DFT results

compound & symmetry & system & method & remark & calculated band gap [eV] & lab value \\
\hline
KBiO$_2$ & R$\bar{3}$m & in the unit cell of RbBiO$_2$ & PBE+D3(BJ) & - & 0.8 & - \\
In2GaAl3N6 & Cm & - & GGA-PBEsol & - & 1.5 & - \\
LaYGa2O6 & P4/mmm & on the lattice of LaYAl2O6 & PW91 & doubtful: the pseudopotential, basis or grid may have caused an error & 3.2 & - \\
WCu$_5$ & P6$_3$22 & under 6 GPa & LAK & - & 0.0 & - \\
Cd$_5$MgS$_5$Se & P31m & - & PBEsol+D3(BJ) & - & 1.2 & - \\
Cu$_2$WS$_2$Se$_2$ & Fmm2 & under uniaxial strain of +1.6% in the [010] direction, other dimensions fixed & r2SCAN+rVV10 & - & 1.3 & - \\
Sn$_3$ZnO$_4$ & - & 2D sheet & HSE06@PBE & - & 3.5 & - \\
orthorhombic perovskite SrZrO$_3$ & Pnma & +0.75% uniaxial deformation along [010] & rev-vdW-DF2 & - & 3.7 & - \\
GeZr$_3$O$_8$ & Pmm2 & - & HSE06@PBE & - & 3.8 & - \\
Cs$_3$Sb & Fm$\bar{3}$m & under 2 GPa & PW91 & - & 1.5 & Cs3Sb (cubic, approximately NaTl type): band gap = 1.6 eV (p-type) \\
Sb$_2$Se$_2$Te & R$\bar{3}$m & - & DFT-LDA & doubtful: the gap is so narrow that the bands may be crossed or inverted & 0.1 & - \\
ordered GeS$_{0.5}$Se$_{0.5}$ & P2$_1$/m & under uniaxial strain of -2.4% in the [100] direction, other dimensions fixed & GW (G₀W₀@PBE) & - & 1.0 & unstrained GeS0.5Se0.5 (alloy, Pnma): band gap = 1.28 eV (optical absorption) \\
ordered Sc$_{0.75}$Ga$_{0.25}$N & P4/mmm & +3.6% [100]/[001] shear strain & PBE0 & - & 1.9 & - \\
CaTi2O4 & Cmcm & -0.8% uniaxial strain along [010] & GFN1-xTB (tight binding) & - & 0.0 & - \\
LuAl$_3$O$_6$ & R3 & -1.6% uniaxial deformation along [1$\bar{1}$00] & HSEsol & - & 6.7 & - \\
1T'-MoTe$_2$ & - & biaxially strained by -1.6% in the (001) plane & DFT-LDA & - & 0.0 & MoTe2 (P21/m): band gap = 0.01 eV (film, 1 layer, Arrhenius fit of resistance near charge neutrality) \\
Se & Pbam & - & HSE06 hybrid DFT & - & 0.0 & Se (grey (trigonal), P3121): band gap = 1.8 eV \\
MoNbS$_4$ & P$\bar{6}$m2 & biaxially strained by -1.2% in the (0001) plane & RPBE & - & 0.0 & - \\
AlB$_3$P$_4$ & P$\bar{4}$3m & +1.5% uniaxial deformation along [111] & GGA-PBEsol & - & 0.7 & - \\
LaYCr$_2$O$_6$ & R3 & +2% uniaxial deformation along [0001] & GGA-PBEsol & - & 1.4 & - \\
SnS$_2$ & Fd$\bar{3}$m & under uniaxial strain of +2% in the [110] direction, other dimensions fixed & HSEsol & - & 1.9 & SnS2 (P-3m1): band gap = 2.28 eV (single crystal, p-type, halogen-free vapor transport, 5% excess sulfur) \\
wurtzite AlAs & P63mc & - & HSE06@PBE & - & 2.4 & AlAs (F-43m): band gap = 2.16 eV \\
WMoAgAl5 & P4/mmm & - & DFT-LDA & - & 0.0 & - \\
spinel Hf$_3$N$_4$ & - & - & HSE06@PBE & - & 2.1 & Hf3N4 (I-43d): band gap = 1.8 eV (at an unstated temperature, by x-ray absorption and emission) \\